Calculated properties

Calculations on 21R-SiC (R3m, no. 160) (+3.6% biaxial strain in the (0001) plane, other dimensions held) with GGA-PBE yield a mean distance to the nearest neighbour of 1.913 Å, a shortest distance from Si to its first shell of neighbours of 1.911 Å and a longest distance from Si to its first shell of neighbours of 1.953 Å. Calculations on Rb2LiFeF6 (P-3m1, no. 164) with GGA-PBE yield a lattice constant a of 6.077 Å, a lattice constant c of 5.130 Å, a density of 3.520 g/cm³ and a mean distance to the nearest neighbour of 2.189 Å. Calculations on Mn4GeP8 (I41/a) with GGA-PBE yield a volume of 15.8 Å³ per atom. With GGA-PBEsol, we obtain for Nb2Se5 (I4/mmm) (at 4 GPa) a lattice constant a of 6.824 Å, a lattice constant c of 10.31 Å, a density of 4.015 g/cm³, a mean distance to the nearest neighbour of 2.375 Å, a shortest distance from Se to its first shell of neighbours of 2.305 Å and a longest distance from Se to its first shell of neighbours of 2.428 Å. With PET-OMat-S (machine-learned potential), we obtain for RbLi2CaSe4 (I4mm) a bulk modulus of 33 GPa. With PET-OMat-S (machine-learned potential), we obtain for B2AlAsSb2 (P3m1, no. 156) an energy of formation of 0.16 eV per atom. With GGA-PBEsol, we obtain for Ag2CuSn (Pmn21) (at 15 GPa) a longest distance from Sn to its first shell of neighbours of 2.866 Å and a change in volume of -9.843 %. Calculations on Cd2Zn2S3Se (P3m1, no. 156) (+3.6% uniaxial strain along [1-100], other dimensions held) with HSE06@PBE yield a calculated band gap of 1.54 eV. Calculations on Ta2CN (Imm2, no. 44) (Imm2 order with 75% unlike pairs) with GGA-PBE yield a density of states within about 0.4 eV of the Fermi level of 0.484 states/eV per atom. Calculations on AgCuAu2Sn2 (Immm, no. 71) with GGA-PBEsol yield a calculated band gap of 0.00 eV. Calculations on GaS (F-43m, no. 216) with LDA yield a volume of 23.5 Å³ per atom. In the lab, GaS (P63/mmc) shows a volume of 21.57 Å³/atom (diffraction). Calculations on Ti4ZnGeC2 (P-6m2, no. 187) with GGA-PBE yield a density of 5.359 g/cm³, a mean distance to the nearest neighbour of 2.290 Å, a lattice constant a of 3.076 Å, a lattice constant c of 13.37 Å and a mean distance from the Ge site to its 6 nearest neighbours of 2.765 Å. Calculations on HfTiSn2S8 (C2/m, no. 12) (+4.5% shear strain between [100] and [010]) with HSEsol yield a calculated smallest direct gap of 0.809 eV. Calculations on CdZn3STe3 (Pm, no. 6) (-1% biaxial strain in the (001) plane) with HSE06@PBE yield a calculated band gap of 1.50 eV. Calculations on Co2Ni3Cu2 (R3m, no. 160) (-3% biaxial strain in the (0001) plane, other dimensions held) with MACE-MPA-0 (machine-learned potential) yield an energy relative to the unstrained cell of 33.22 meV/atom and a mean in-plane stress, positive in tension of -17.48 GPa. Calculations on Cs2PdI6 (I4/mmm, no. 139) with r²SCAN (remark: doubtful) yield a hole mass (harmonic mean over directions) of 0.996 m_e.